r²SCAN-L gives CsCl-type PdAl a heat of formation of -0.8 eV/atom. In the lab, PdAl (phase not stated) shows a formation enthalpy of -39 kcal/mol (298 K).

HSE gives AlB2-type YB2 a heat of formation of -0.6 eV/atom.

PBE+D3 gives Ru2TiSi (space group Fm-3m) a heat of formation of -0.9 eV/atom.

vdW-DF-cx predicts that ScSI (space group Pmmn) has a heat of formation of -1.7 eV/atom.

MS2 predicts that titanite-type CaSi2O5 has a heat of formation of -2.9 eV/atom. Experimentally, CaSi2O5 (P-1) has a formation enthalpy of -2483 kJ/mol (by high-temperature oxide melt calorimetry).

GGA-PBE gives CsSCN (space group Pnma) a heat of formation of -0.5 eV/atom. In experiments on CsSCN (Pnma), the formation enthalpy is -50 kcal/mol, or -0.542 eV/atom (298 K, thiocyanate).

MS2 gives BaSrTi2O6 (space group Fm-3m) a heat of formation of -3.3 eV/atom.

GGA-PBE gives NdTe2 (space group P4/nmm) a heat of formation of -1.3 eV/atom.

BLYP gives LuFeO3 orthoferrite a heat of formation of -2.5 eV/atom.

r²SCANh gives InSb2Se4Br (space group C2/m) a heat of formation of -0.5 eV/atom.

HSEsol gives CeIr2 (space group Fd-3m) a heat of formation of -0.8 eV/atom.

r²SCAN+D4 predicts that orthorhombic PtSi (space group Pnma) has a heat of formation of -0.7 eV/atom. In the lab, PtSi (Pnma) shows a formation enthalpy of -120 kJ/mol (298.15 K).

rev-vdW-DF2 predicts that D024 TiPd3 has a heat of formation of -0.7 eV/atom. Measurements on TiPd3 (P63/mmc) find a formation enthalpy of -260 kJ/mol.

optB86b-vdW predicts that MgAl2O4 spinel (space group Fd-3m) has a heat of formation of -3.2 eV/atom. In experiments on MgAl2O4 (Fd-3m), the formation enthalpy is -2312.9 kJ/mol (cubic, 298 K).

optB86b-vdW gives Be4B (space group P4/nmm) a heat of formation of 0.0 eV/atom. When Be4B (P4/nmm) is measured, the formation enthalpy is -18.8 kcal/mol (298 K).

revTPSS predicts that MnP-type PdGe has a heat of formation of -0.5 eV/atom.